Calculations on Al₂NbSbO₈ (space group Cm) with MACE-MPA-0 (machine-learned potential) (remark: without LO-TO splitting) yield a highest-frequency Γ mode without LO–TO splitting of 910 cm^-1. With PET-OMat-S+D3(BJ) (machine-learned potential), we obtain for WMoSe₄ (space group P6̄m2) ((0001) biaxial strain, ε∥ = +4.5%, ε⊥ = 0) (remark: without LO-TO splitting) a highest-frequency Γ mode without LO–TO splitting of 331 cm^-1. With RPBE, we obtain for Ga₂NP (space group P4̄m2) (remark: without LO-TO splitting) a highest-frequency Γ mode without LO–TO splitting of 465 cm^-1. Calculations on MgSiO₃ (space group R3c) (-2.4% strain applied along the [11̄00] axis) with DFT (PBEsol) (remark: without LO-TO splitting) yield a highest-frequency Γ mode without LO–TO splitting of 845 cm^-1. Experimentally, unstrained MgSiO3 (R-3) has a highest zone-centre phonon of 802 cm⁻¹ (powder, 293 K, Raman spectroscopy). Calculations on CeLaTa₂Te₂ (space group P4mm) with SevenNet-l3i5 (machine-learned potential) (remark: without LO-TO splitting) yield a highest-frequency Γ mode without LO–TO splitting of 179 cm^-1. With MACE-MPA-0 (machine-learned potential), we obtain for HfGe₂WO₈ (space group Cmm2) (remark: without LO-TO splitting) a highest-frequency Γ mode without LO–TO splitting of 733 cm^-1. Calculations on Ca₃CdO₄ (space group Cmmm) (uniaxial ε_[100] = -1.5%, ε⊥ = 0) with DFT (PBEsol) (remark: without LO-TO splitting) yield a highest-frequency Γ mode without LO–TO splitting of 476 cm^-1. Calculations on BaPbZr₂O₆ (space group Pmm2) with MACE-MPA-0 (machine-learned potential) (remark: without LO-TO splitting) yield a highest-frequency Γ mode without LO–TO splitting of 691 cm^-1. Calculations on Ge₂SSe (space group R3m) with MACE-MPA-0 (machine-learned potential) (remark: without LO-TO splitting) yield a highest-frequency Γ mode without LO–TO splitting of 234 cm^-1. With PET-OMAD-S+D3(BJ) (machine-learned potential), we obtain for CdSe (space group F4̄3m) (same cell size and shape as CdS) (remark: without LO-TO splitting) a highest-frequency Γ mode without LO–TO splitting of 220 cm^-1. Experimentally, unstrained CdSe (zincblende, F-43m) has a zone-centre TO phonon of 169 cm⁻¹ (300 K). Calculations on Pd₃TeO₆ (space group R3) with DFT (PBEsol) (remark: without LO-TO splitting) yield a highest-frequency Γ mode without LO–TO splitting of 444 cm^-1. With MACE-MPA-0 (machine-learned potential), we obtain for AuAgGa₂ (space group Fm3̄m) (same cell size and shape as AuScGa₂) (remark: without LO-TO splitting) a highest-frequency Γ mode without LO–TO splitting of 113 cm^-1.